Experimentally, Co2MnGe (Fm-3m) has a formation enthalpy of -127 kJ/mol (give or take 0.031, at 298 K, by direct synthesis calorimetry).
Task: estimate the DFT-r2SCAN result for Co2MnGe [P4/mmm].
Answer: formation energy per atom -0.20 eV/atom

Task: estimate the DFT-r2SCAN result for Ca2Pd3Bi2 [C2/m].
Answer: mean atomic volume 23.1 Å³ per atom

Task: estimate the r2SCAN+U+rVV10 result for Tl₃CoCl₅ [I4/mcm, No. 140].
Answer: bulk/shear modulus ratio 2.27, speed of sound (longitudinal) 2.59 km/s, transverse sound velocity 1.37 km/s, Debye-averaged speed of sound 1.53 km/s, Θ_D 151 K and lower limit of lattice thermal conductivity 0.33 W/m-K

Q: What does DFT-r2SCAN give for SrScGa4 [P6/mmm]?
A: The optical absorption per unit volume of a small spherical particle in water between 400 and 700 nm is 14 μm²/μm³ and the optical absorption per unit volume of a small spherical particle in water between 700 and 1350 nm is 7.3 μm²/μm³.

Task: estimate the r2SCAN shifted to the HSE06 gap result for Cs₂SO₃ [P3̄m1, No. 164].
Answer: n(0) 1.64, high-frequency dielectric constant 2.70, real refractive index (589 nm) 1.66, birefringence in the long-wavelength limit 0.043, birefringence at a wavelength of 589 nm 0.044 and Abbe number 46

Q: What does DFT-r2SCAN give for ZrTiRu [Imma, No. 74]?
A: The average imaginary part of the interband relative permittivity (800–2500 nm) is 51.

Task: estimate the DFT-r2SCAN result for Zr₂Mo₃Co [R3̄m, No. 166].
Answer: ρλ product along the least favorable axis 27.4 ×10⁻¹⁶ Ω m²

Task: estimate the DFT-r2SCAN result for YSc₂Cu₂Ga₂ [R3̄m, No. 166].
Answer: average atomic basin volume of yttrium from Bader analysis 16.7 Å^3, average atomic basin volume of scandium from Bader analysis 13.2 Å^3, average atomic basin volume of copper from Bader analysis 20.3 Å^3 and average atomic basin volume of gallium from Bader analysis 25.1 Å^3